DFT results

| Formula | Space group | System | Functional | Remark | Result | lab value |
|---|---|---|---|---|---|---|
| CoNi2B3 | Amm2 | neutral vacancy on the B sublattice (site 1 of 4), 36 atoms per supercell | DFT-PBE | - | electronic density of states near the Fermi level (within about 0.4 eV) 0.456 states/eV per atom | - |
| corundum-type In2O3 | R-3c | (0001) surface, 7.3 Å film | PBE+D3(BJ) | - | calculated band gap E_g 1.71 eV | bulk In2O3 (rhombohedral (corundum-type), from the matched diffraction card and hexagonal indexing, R-3c): optical gap 3.08 eV (powder, UV-visible absorption) |
| AgTaO3 | R-3c | - | DFT-PBEsol | - | cell length a 5.478 angstrom; length of lattice vector c 13.82 angstrom; theoretical density 9.344 g/cm³; mean nearest-neighbour (NN) spacing 2.066 angstrom; average distance between Ag and its 3 nearest neighbours 2.362 angstrom | AgTaO3 (perovskite type): density 9.244 g/cm³ (X-ray cell volume) |
| PtCu3 | C2/m | (010) face, 4.1 Å thick film | DFT-PBEsol | - | WF 4.82 eV | - |
| rock-salt ZrN | - | neutral H interstitial, supercell of 32 atoms, under zirconium-rich conditions | PET-OMat-S (machine-learned potential) | - | formation enthalpy 1.35 eV | - |
| Ga2AlSb3 | Imm2 | - | DFT-PBE | - | volume 30.1 Å3/atom | - |
| rock-salt TiN | Fm-3m | (110) surface, 4.5 Å film | rev-vdW-DF2 | - | electronic density of states near the Fermi level (within about 0.2 eV) 0.582 states/eV per atom | - |
| CsLaSi4 | C222_1 | (110) face, 6.7 Å thick film | PET-OMat-S (machine-learned potential) | - | surface energy γ 0.05 J m-2 | - |
| B2 FeRh | Pm-3m | - | DFT-PBE | - | electronic density of states near the Fermi level (within about 0.2 eV) 0.980 states/eV per atom; average Fermi velocity 3.002 10⁵ m/s; spin polarisation near the Fermi level -80.13 %; largest single-site spin moment (m_max) 3.248 μB | ordered moment 3.2 μB (CsCl type, for Fe, ferromagnetic phase, above transition, neutron diffraction) |
| FeSbO4 | I4_1md | (110) face, 7.1 Å thick film | DFT-PBE | - | mean nearest-neighbour (NN) spacing 1.915 angstrom; distance between the top and bottom atomic planes of the slab 6.541 angstrom; shortest nearest-neighbor distance 1.835 angstrom | - |
| ThGe2 | Cmmm | (100) face, 6.0 Å thick film | DFT-PBEsol | - | WF 3.95 eV | - |
| vacancy-ordered double perovskite Rb2WCl6 | - | - | DFT (LDA) | doubtful: the average over energy may be far from the value at the Fermi level itself, and can even change the other way | electronic density of states near the Fermi level (within about 0.4 eV) 0.764 states/eV per atom | - |
| Zn4SO3 | P3m1 | - | DFT-PBE | - | volume 14.1 Å3/atom | - |
| Pt2NiCd | C2/m | - | LDA (VWN) | - | electronic density of states near the Fermi level (within about 0.2 eV) 0.951 states/eV per atom; average Fermi velocity 3.430 10⁵ m/s | - |
| Be3ZnO3Se | Pm | neutral interstitial Zn, 32-atom simulation cell, with respect to the elemental phases | DFT-PBEsol | - | formation enthalpy 1.92 eV | - |
| ordered Ga0.2Al0.8Sb | Imm2 | (100) face, 8.7 Å thick film | PBE+D3(BJ) | - | valence band maximum below the vacuum level 4.65 eV | - |
| 4H-PbI2 | - | 2D sheet, 3L | PET-MAD-S 1.6+D3(BJ) (machine-learned potential) | - | energy of cleavage 0.19 J m-2 | - |
| ordered Hf0.25Zr0.75N | P-6m2 | (11-20) face, 4.7 Å thick film | DFT-PBEsol | - | WF 3.69 eV | - |
| Ga6Se5S | - | sheet | DFT-PBE | doubtful | electron affinity (EA) 3.83 eV | - |
| MoGeSi | P2_1/m | (010) face, 5.1 Å thick film | DFT-PBEsol | doubtful: it includes the strain energy of another functional's geometry | surface energy γ 2.23 J m-2 | - |
| ordered Sn0.5Si0.25Ge0.25O2 | Pmmm | - | DFT-PBE | doubtful: it includes the strain energy of another functional's geometry | formation energy -1.70 eV/atom | - |
| YScInN3 | Imm2 | C dopant on a N site (next to 1 In, 4 Sc and 1 Y), 6.67% C-doped, under -1% (100) epitaxial strain | DFT-PBE | doubtful: the moment doesn't fit the electron count, so bands are partly filled on this k-mesh | total magnetization of the cell 0.556 μB; largest single-site spin moment (m_max) 0.160 μB | - |
| ordered Hf0.5Zr0.5O2 | Pmmn | (010) face, 5.4 Å thick film | SevenNet-l3i5 (machine-learned potential) | - | surface energy γ 1.61 J m-2 | - |
| ordered In0.25Ga0.75Se0.5S0.5 | Pm | 2D sheet, 1-layer | SevenNet-0+D3(BJ) (machine-learned potential) | - | formation energy -0.57 eV/atom | - |